First-principles data

LiHf2N3 (C2/m, #12); HSE06; calculated smallest direct band-gap energy Eg,dir 1.91 eV; calculated band gap including spin-orbit coupling 1.50 eV
Sr3Ir2O9 (R-3, #148); r2SCAN; volume 13.1 Å³/atom
Hf3TaMo4C8 (P63/mmc, #194), compare: mixture; LDA against the same mixture relaxed again; ΔE_LDA vs. competing-phase mixture 21 meV per atom
K2Zn2ZrS5 (Cmcm, #63); r2SCAN; lowest energy change on exchanging the positions of two dissimilar atoms 1.36 eV
Ca15Ge8SiO32 (P1, #1), neutral Ge-site vacancy, under germanium-rich conditions; r2SCANh; E_f 0.04 eV
MgCrO4 (magnesium chromate) (P3121, #152), (10-11) slab, spin-paired calculation; r2SCAN; surface energy σ 0.42 J/m^2
Cs2AgYBr6 (I4/m, #87); r2SCAN+rVV10; volume 34.6 Å³/atom
Mg9MnO10(100) surface (Cmmm, #65); r2SCAN; surface energy σ 0.93 J/m^2
LiZnGaSi3S3 (C2/m, #12); r2SCAN+rVV10; ΔEf -0.71 eV per atom
LiCu4Mg5(SO4)5F5 (P-1, #2); r2SCAN; density ρ 3.45 g/cm^3; E_hull (compound itself excluded from the hull) 67 meV per atom; cohesive energy (E_coh) 4.54 eV per atom
Pd2CuGa(213) surface (I4/mmm, #139); r2SCAN; surface energy σ 1.56 J/m^2
Fe22GaB6 (F-43m); r2SCAN; magnetization M 1.84 μB per atom
Ca2Pd6B (Fm-3m, #225); r2SCAN; ΔEf -0.70 eV per atom
In2O3 (indium(III) oxide) (P-3, #147); G0W0 from r2SCAN; calculated Eg^QP (G₀W₀) 2.68 eV [experiment: In2O3 (bixbyite, Ia-3): optical gap 3.71 eV]
LiHfPd2 (I4/mmm, #139); r2SCAN; ΔEf -0.60 eV per atom
Ca3Hf6N8(0001) surface (P-3m1, #164); PBEsol; surface energy σ 0.71 J/m^2
tuite (TCP); r2SCAN; volume 11.4 Å³/atom [experiment: volume 11.42 Å³/atom (diffraction)]
AuTaO2F2 (Cmmm), (010) surface; r2SCAN; surface energy σ 0.09 J/m^2
Cs2NaLi4SbTe2(001) surface (P4/nmm, #129); r2SCAN+rVV10; EA (semi-local DFT) -0.16 eV; semilocal ionization energy 1.18 eV
KZr2Ir2Pt2AlAs2 (R-3m, #166); r2SCAN; volume 19.7 Å³/atom
Re5RuAl7 (P4/nmm, #129); PBEsol; ΔEf -0.38 eV per atom
ThP2O7 (P-1); HSE06; calculated smallest direct band-gap energy Eg,dir 7.42 eV; calculated band gap including spin-orbit coupling 7.35 eV
berlinite (aluminium phosphate), (01-12) slab; r2SCAN+rVV10; semilocal ionization energy 8.25 eV; EA (semi-local DFT) 1.71 eV
CrTiMoO8(001) surface (P21/m, #11); HSE06, as a correction to r2SCAN+rVV10; ionization energy of the lowest-energy surface (HSE06) 9.61 eV; EA (HSE06) 6.52 eV